With DFT (PBE), we obtain for YLuSe2F2 [R-3m] (+0.8% biaxial strain in the (0001) plane) a lattice constant a of 4.070 Å, a lattice constant c of 26.64 Å, a density of 5.994 g/cm³, a mean distance to the nearest neighbour of 2.592 Å, a shortest distance from F to its first shell of neighbours of 2.371 Å and a longest distance from F to its first shell of neighbours of 2.434 Å.

Calculations on ordered Zr$_{0.5}$Ti$_{0.5}$Si$_2$ [F222, No. 22] with DFT (r2SCAN) yield a longest distance from Si to its first shell of neighbours of 3.316 Å.

Calculations on MgZnO2 [P-4m2] (+0.5% biaxial strain in the (001) plane) with WC yield an energy relative to the unstrained cell of 0.093 meV/atom and a mean in-plane stress, positive in tension of 0.483 GPa.

Calculations on TaW$_4$CN$_4$ [P$\bar{6}$m2, No. 187] (+1% isotropic strain within the (0001) plane) with DFT (r2SCAN) yield a calculated band gap of 0.0 eV.

Calculations on ZrAg intermetallic [R$\bar{3}$m, No. 166] with EAM (force field) yield an elastic Debye temperature of 228.3 K.

Calculations on a two-dimensional (2D) nanosheet of MoTeSe with rev-vdW-DF2 yield a formation energy of -0.3 eV/atom.

Calculations on Co$_3$Ge$_2$ (cobalt germanide) [P$\bar{6}$m2, No. 187] with DFT (PBEsol) yield a volume of 12 Å³/atom.

Calculations on FePt$_4$Co$_3$ intermetallic [P$\bar{4}$m2, No. 115] (+1.5% isotropic strain within the (001) plane) with EAM (force field) yield a volume of 13 Å³/atom.

With PBE+D3, we obtain for CuAu-ordered InGaP2 [P-4m2] (on the lattice of InAlP2) a hole mass (harmonic mean over directions) of 0.148 m_e.

Calculations on V$_2$O$_3$ (vanadium oxide) [R$\bar{3}$m, No. 166] (under 4 GPa pressure) with DFT (PBEsol) yield a density of states within about 0.2 eV of the Fermi level of 0.359 states/eV per atom.

Calculations on SbNiS$_3$ [C2/m, No. 12] (under 1.5 GPa pressure) with DFT-LDA yield a volume of 18 Å³/atom.

With optB88-vdW, we obtain for Hf$_3$CN$_2$ [C2/m, No. 12] a volume of 12 Å³/atom.

Calculations on TaSi$_5$C$_6$ [P3m1, No. 156] with PET-OMat-S (machine-learned potential) yield a bulk modulus of 202 GPa.

Calculations on TaNbC2 [P3m1] (on the lattice of TaNbN2) with rev-vdW-DF2 yield a density of states within about 0.2 eV of the Fermi level of 0.683 states/eV per atom.

Calculations on ordered ZnSe$_{0.5}$Te$_{0.5}$ [P3m1, No. 156] (under 4 GPa pressure) with DFT (PBEsol) yield a lattice constant a of 4.046 Å, a lattice constant c of 6.671 Å, a density of 5.923 g/cm³, a mean distance to the nearest neighbour of 2.442 Å, a shortest distance from Zn to its first shell of neighbours of 2.394 Å and a longest distance from Zn to its first shell of neighbours of 2.576 Å.

Calculations on ordered Cd$_{0.6}$Zn$_{0.4}$S [R3m, No. 160] with DFT (PBE) yield a volume of 24 Å³/atom.

Experiment gives unstrained AlN (P63mc) a volume of 10.43 Å³/atom (diffraction). Calculations on AlN (aluminum nitride) [F$\bar{4}$3m, No. 216] (-1% axial strain in the [001] direction) with CHGNet 0.3.0+D3(BJ) (machine-learned potential) yield a volume of 10 Å³/atom.

Calculations on NbMoS$_4$ (niobium molybdenum sulfide) [P$\bar{6}$m2, No. 187] (+2% isotropic strain within the (0001) plane) with DFT-LDA yield a volume of 18 Å³/atom.

Calculations on GaB$_7$P$_8$ [Pmm2, No. 25] with r²SCAN+D3(BJ) yield an electron effective mass of 0.34 m_e.

Calculations on neighborite (NaMgF$_3$) (+4.5% axial strain in the [100] direction) with DFT (PBEsol) yield a longest distance from Na to its first shell of neighbours of 2.695 Å and a mean transverse strain of -1.142 %.

With EAM (force field), we obtain for Co$_2$NiAg intermetallic [Pmm2, No. 25] (remark: without LO-TO splitting) a highest zone-center phonon of 267 cm-1.

Calculations on Si$_2$CGe [P3m1, No. 156] (+0.8% axial strain in the [11$\bar{2}$0] direction) with DFT-LDA yield a density of states within about 0.2 eV of the Fermi level of 0.181 states/eV per atom.

With AM05, we obtain for CuHg4As3 [P-6m2] a calculated band gap of 0.0 eV.

When SnGe7 (alloy, Fd-3m) is measured, the band gap is 0.49 eV (film, 4 K, photoluminescence peak). With GFN1-xTB (tight binding), we obtain for SnGe7 [R3] (+3.6% biaxial strain in the (0001) plane, other dimensions held) a calculated band gap of 0.0 eV.